In the lab, V2O5 (Pmmn) at ambient pressure shows an optical gap of 2.31 eV (powder, diffuse reflectance). GW (G₀W₀@HSE06) predicts that divanadium pentoxide (V2O5) [P-1, no. 2] (under 6 GPa) has a theoretical band gap of 3.32 eV.
HSE06 hybrid DFT gives NaRbKAs [F-43m] a theoretical band gap of 0.31 eV.
r2SCAN meta-GGA predicts that SnPt4Zr [F-43m, no. 216] has a theoretical band gap of 0.00 eV.
evGW@r2SCAN gives InPS3Se [P1, no. 1] (uniaxial [001] strain of +3%) a theoretical band gap of 3.84 eV.